Computed values

SnCdCu2Te4 (I-4, #82) by r2SCAN+rVV10 → ΔHf -0.24 eV atom⁻¹
Ba2LaReO6 (P-1) by r2SCAN meta-GGA → ΔHf -2.82 eV atom⁻¹
S-phase Al2CuMg by the RPA on formation and cohesion (on PBEsol's orbitals) → cohesive energy E_coh from ACFDT-RPA 2.95 eV atom⁻¹, formation energy from exact exchange plus RPA correlation (EXX+RPA) -0.19 eV atom⁻¹; vs observed: formation enthalpy -63.3 kJ/mol, or -0.164 eV per atom
Zr2TeBr6 (C2/m) by r2SCAN with spin-orbit coupling → r²SCAN spin-splitting energy ΔE at the VBM 0.000 meV, Rashba parameter at the VBM (r2SCAN) 0.00 eV Å, CB-edge spin splitting Δc from r2SCAN 0.000 meV, Rashba parameter at the conduction band minimum (r2SCAN) 0.00 eV Å, ΔE_valley (VBM, r2SCAN) 0.000 meV
lutetium(III) sulfide (Pnma, #62) by HSE06 hybrid DFT → calculated Eg (direct) 1.51 eV, mass density 7.24 g/cm³, decomposition energy (negative if stable) 55 meV atom⁻¹; vs observed: Lu2S3 (corundum, R-3c): density 6.26 g/cm³
LiCrF4 (P2/c) by DFT (PBE) → energy gain of the FM state over the most stable alternative spin configuration 0.0 meV per magnetic atom
ZnAgTi (P63/mmc, #194) by DFT (PBEsol) → net magnetization 0.00 μ_B/atom
NpCuSrN3 (Cmcm, #63) by r2SCAN meta-GGA → site magnetic moment (max.) 1.24 μ_B, magnetic polarization J 0.00 T, energy gain of the FM state over the most stable alternative spin configuration -25 meV per magnetic atom
gadolinium orthoborate (P21, #4) by r2SCAN+rVV10 → atomic volume 11.6 Å³/atom; vs observed: GdBO3 (P63/mmc): volume 12.60 Å³/atom (diffraction)
Fe2Ba3O6 (P-1, #2) by r2SCAN+U → calculated bandgap energy 2.83 eV
Cs2LiScI6 (Fm-3m) by r2SCAN+rVV10 → mass density 4.54 g/cm³, decomposition energy (negative if stable) 10 meV atom⁻¹, cohesive energy Ec 3.20 eV atom⁻¹
Gd5Na2Rb3O10 (P-1, #2) by r2SCAN meta-GGA → mass density 6.19 g/cm³
SbAsTe3 (P1) by HSE06+D3 → net magnetization 0.00 μ_B/atom
lithium metaphosphate (C2/c, #15) by DD-RSH-CAM → calculated lowest direct band-to-band transition energy minus band gap in DD-RSH-CAM 0.07 eV
BiSrO2I (P21/m, #11) by DD-r2SCANH with spin-orbit coupling → calculated bandgap energy 4.58 eV
Lu3O4Cl (Cm) by HSE06 hybrid DFT → calculated Eg (direct) 5.34 eV
PtPdNi4 (P4/mmm, #123) by r2SCAN meta-GGA → mass density 12.14 g/cm³, decomposition energy (negative if stable) 55 meV atom⁻¹, cohesive energy Ec 4.74 eV atom⁻¹, DOS at EF 1.12 per eV per atom
chalcopyrite LISe (I-42d, #122) by r2SCAN+rVV10 → mass density 4.49 g/cm³, cohesive energy Ec 3.44 eV atom⁻¹; vs observed: LiInSe2 (orthorhombic, Pna21): density 4.47 g/cm³
BaGe5 (Imma) by r2SCAN meta-GGA → net magnetization 0.00 μ_B/atom
CoSrGe2O6 (R3, #146) by r2SCAN+U → ΔHf -2.04 eV atom⁻¹
wolframite-type MnMoO4 (P2/c) by DFT (PBE) → atomic volume 11.3 Å³/atom; vs observed: MnMoO4 (C2/m): volume 14.23 Å³/atom (diffraction)
GaLiSiO4 (C2221, #20) by r2SCAN meta-GGA → mass density 3.37 g/cm³, decomposition energy (negative if stable) 30 meV atom⁻¹, cohesive energy Ec 5.49 eV atom⁻¹
Pt2K3RbC4 (P3m1, #156) by r2SCAN+rVV10 → net magnetization 0.00 μ_B/atom
PI4Br (R3m, #160) by r2SCAN+D4 → atomic volume 46.9 Å³/atom
EuLi2GeSe4 (I-42m, #121) by r2SCAN meta-GGA → ΔHf -1.28 eV atom⁻¹
VMoO5 (P4/n) by r2SCAN+U → mass density 4.01 g/cm³
Pb2Fe2O5 (I4/mmm) by r2SCAN+U → mass density 6.50 g/cm³, decomposition energy (negative if stable) 79 meV atom⁻¹; vs observed: Pb2Fe2O5 (tetragonal): density 8180 kg/m³
Hg2Cs (Imma, #74) by r2SCAN+rVV10 → atomic volume 35.9 Å³/atom
CdI2-type titanium(II) chloride (P-3m1, #164), start: r²SCAN by spin-polarised G₀W₀@r2SCAN → E(lowest empty d) − E_CBM (G0W0, r2SCAN starting point) 0.00 eV
LuBiTa2O8 (I-4) by r2SCAN meta-GGA → ΔHf -2.93 eV atom⁻¹
BiSrRb (P4/nmm, #129) by r2SCAN meta-GGA → net magnetization 0.00 μ_B/atom
trigonal GST147 by HSE06 hybrid DFT → calculated Eg (direct) 0.54 eV